Calculated properties

Q: What does DFT-PBE give for ordered Ga0.5Al0.5P in P-4m2 (remark: doubtful: the result may have an error that comes from the set-up or the analysis)?
A: The minimum optical phonon frequency ω_min at the Γ point (imaginary modes negative) is 40.21 cm-1.

Q: What does PW91 give for marcasite-type RuAs2?
A: The V/N is 17.2 Å³ per atom.
In experiments on it, the volume is 16.61 Å³/atom (diffraction).

Q: What does GW (G0W0 from PBE) give for wurtzite AlN in P6_3mc (pressurized to 4 GPa)?
A: The calculated bandgap energy is 5.99 eV.
Experimentally, AlN (2H, P63mc) at ambient pressure has a band gap of 6.2 eV (300 K).

Task: estimate the DFT-PBEsol result for MoGeSi in P4/nmm.
Answer: mass density 7.745 g/cm3, mean nearest-neighbour (NN) spacing 2.596 Å, unit-cell edge length a 3.243 Å, cell parameter along the c axis 8.019 Å and mean bond length between the Mo site and its 10 nearest neighbours 2.653 Å

Q: What does DFT-PBEsol give for Re in Fm-3m?
A: The DOS within ~0.2 eV of EF is 0.839 states/eV per atom, the average band velocity magnitude at EF is 7.448 10⁵ m/s, the shear modulus (VRH average) is 199.7 GPa, the Young's modulus (Voigt–Reuss–Hill average) is 511.8 GPa, the elastic tensor component C11 is 596.0 GPa and the elastic tensor component C12 is 287.1 GPa.
In the lab, Re (P63/mmc) shows a shear modulus of 180 GPa (polycrystal). In the lab, Re (hcp, P63/mmc) shows a Young's modulus of 460 GPa (293 K).

Task: estimate the LAK result for cubic V3Si.
Answer: calculated bandgap energy 0.00 eV
As measured, it has a band gap of 0 eV (a metal, no gap).

Task: estimate the DFT-PBEsol result for ZrTaC2 in P4/mmm.
Answer: direction-averaged ρλ 9.853 10⁻¹⁶ Ω m², basal-plane resistivity scaling figure of merit (ρ0λ) 10.16 10⁻¹⁶ Ω m², c-axis resistivity–mean free path product 9.295 10⁻¹⁶ Ω m², νH 0.206, isotropic aggregate VP 7.385 km/s and transverse wave speed cT in a polycrystalline solid 4.495 km/s

Q: What does vdW-DF-C09 give for Pt2Al3 in P-3m1 (+3% equibiaxial strain in (0001), other strain components zero)?
A: The DOS within ~0.2 eV of EF is 0.189 states/eV per atom, the strain energy is 30.83 meV atom⁻¹ and the mean biaxial stress (tension positive) is 9.388 GPa.

Task: estimate the vdW-DF-cx result for Au in Fm-3m (pressurized to 3 GPa).
Answer: calculated bandgap energy 0.00 eV
When Au (Fm-3m) at ambient pressure is measured, the band gap is 0 eV (a metal, no gap).

Task: estimate the DFT (LDA) result for CaMg2Bi2 in P-3m1.
Answer: V/N 28.4 Å³ per atom
When it is measured, the volume is 29.57 Å³/atom (173 K, diffraction).

Q: What does DFT-PBEsol give for AuIn2 in Fm-3m?
A: The mass density is 10.15 g/cm3, the mean nearest-neighbour (NN) spacing is 2.830 Å, the unit-cell edge length a is 6.536 Å and the mean bond length between the In site and its 4 nearest neighbours is 2.830 Å.
Measurements on it find a density of 10.3 g/cm³ and a = 6.515 Å (fluorite type).

Task: estimate the DFT-PBEsol result for CrB-type VB in Cmcm.
Answer: DOS within ~0.2 eV of EF 0.298 states/eV per atom, average band velocity magnitude at EF 3.920 10⁵ m/s, direction-averaged Drude plasma frequency 4.148 eV and direction-averaged ρλ 12.96 10⁻¹⁶ Ω m²

Task: estimate the DFT (LDA) result for half-Heusler TiNiGe in F-43m (at 6 GPa) (remark: doubtful).
Answer: hole eff. mass (directional harmonic avg.) 0.885 m_e

Q: What does MACE-MPA-0 (machine-learned potential) give for VNbCB in R3m?
A: The elastic tensor component C44 is 215.1 GPa, the νH is 0.251, the isotropic aggregate VP is 8.787 km/s, the transverse wave speed cT in a polycrystalline solid is 5.066 km/s and the θD from the mean sound velocity is 761.9 K.

Q: What does DFT-PBEsol give for Nb3Sb in Pm-3n?
A: The bulk modulus B is 188 GPa.

Q: What does PET-OMAD-S (machine-learned potential) give for Cd3HgS4 in Cm?
A: The shear modulus (VRH average) is 15.72 GPa, the Young's modulus (Voigt–Reuss–Hill average) is 43.35 GPa, the Γ-point frequency of the computational cell's topmost phonon branch is 292.3 cm-1, the mixing energy relative to CdS and HgS in the P63mc structure is 1.966 meV atom⁻¹, the νH is 0.379 and the isotropic aggregate VP is 3.814 km/s.

Task: estimate the DFT-PBE result for W2BSi in P-6m2.
Answer: V/N 13.1 Å³ per atom

Q: What does DFT-PBEsol give for rutile-type IrO2 (-0.75% equibiaxial strain in (100))?
A: The DOS within ~0.2 eV of EF is 0.468 states/eV per atom, the direction-averaged Drude plasma frequency is 3.966 eV, the direction-averaged ρλ is 11.78 10⁻¹⁶ Ω m², the strain energy is 1.286 meV atom⁻¹ and the mean biaxial stress (tension positive) is -2.602 GPa.

Q: What does DFT-r2SCAN give for 3C-Ag?
A: The average band velocity magnitude at EF is 14.68 10⁵ m/s, the direction-averaged Drude plasma frequency is 9.335 eV and the direction-averaged ρλ is 8.500 10⁻¹⁶ Ω m².
As measured, Ag (Fm-3m) has a plasma energy of 9.1 eV (300 K, infrared Drude fit).

Task: estimate the GFN1-xTB (tight binding) result for rutile RuO2 (uniaxially strained by +1% along [110], zero transverse strain).
Answer: strain energy 1.180 meV atom⁻¹ and σ (uniaxial, tension positive) 2.638 GPa

Q: What does DFT-PBEsol give for wurtzite InP?
A: The shear modulus (VRH average) is 31.97 GPa, the Young's modulus (Voigt–Reuss–Hill average) is 82.67 GPa, the elastic tensor component C11 is 112.9 GPa, the elastic tensor component C12 is 48.99 GPa and the elastic tensor component C13 is 36.43 GPa.
Measurements on InP (F-43m) find a shear modulus of 34 GPa. Measurements on InP (zincblende, F-43m) find a Young's modulus of 92 GPa (single crystal, 300 K, any direction within (111) plane, derived from measured elastic constants, ultrasound velocity).

Q: What does PET-OMAD-S (machine-learned potential) give for InBN2 in P-4m2 (+0.5% equibiaxial strain in (001))?
A: The strain energy is 0.555 meV atom⁻¹ and the mean biaxial stress (tension positive) is 1.780 GPa.

Q: What does PBEsol+D3(BJ) give for α-B (-2.4% equibiaxial strain in (10-10), other strain components zero)?
A: The hole eff. mass (directional harmonic avg.) is 0.268 m_e.
Experimentally, unstrained B (β-rhombohedral, R-3m) has a hole mass of 1.8 m_e.

Q: What does DFT-PBEsol give for LuTl3 in Pm-3m?
A: The ΔHf is -0.19 eV/atom.

Q: What does GFN1-xTB (tight binding) give for ordered In0.5Ga0.5N in R-3m (-3% equibiaxial strain in (0001), other strain components zero)?
A: The strain energy is 22.26 meV atom⁻¹ and the mean biaxial stress (tension positive) is -10.07 GPa.

Task: estimate the HSE06@PBE result for CaC2-I.
Answer: calculated bandgap energy 2.61 eV

Task: estimate the DFT-r2SCAN result for AlB2-type YB2.
Answer: bulk modulus B 167 GPa

Q: What does DFT-PBE give for TiTaC in R3m (remark: doubtful: it includes the strain energy of another functional's geometry)?
A: The ΔHf is -0.61 eV/atom.

Q: What does optB88-vdW give for ZnO in F-43m?
A: The V/N is 12.2 Å³ per atom.
As measured, ZnO (P63mc) has a volume of 11.90 Å³/atom (293 K, diffraction).

Task: estimate the DFT-PBEsol result for ZB GaAs (-1% equibiaxial strain in (001)).
Answer: V/N 22.5 Å³ per atom
Experiment gives unstrained GaAs (F-43m) a volume of 22.59 Å³/atom (diffraction).

Task: estimate the DFT-PBEsol result for MgCdBeS3 in P3m1.
Answer: V/N 20.3 Å³ per atom

Q: What does DFT-PBEsol give for Zn3In2 in R-3m?
A: The DOS within ~0.2 eV of EF is 0.283 states/eV per atom, the direction-averaged Drude plasma frequency is 8.133 eV, the Drude plasma frequency for light polarized in the basal plane is 8.365 eV, the bare c-axis plasma frequency ωp,c is 7.647 eV, the direction-averaged ρλ is 9.918 10⁻¹⁶ Ω m² and the basal-plane resistivity scaling figure of merit (ρ0λ) is 9.634 10⁻¹⁶ Ω m².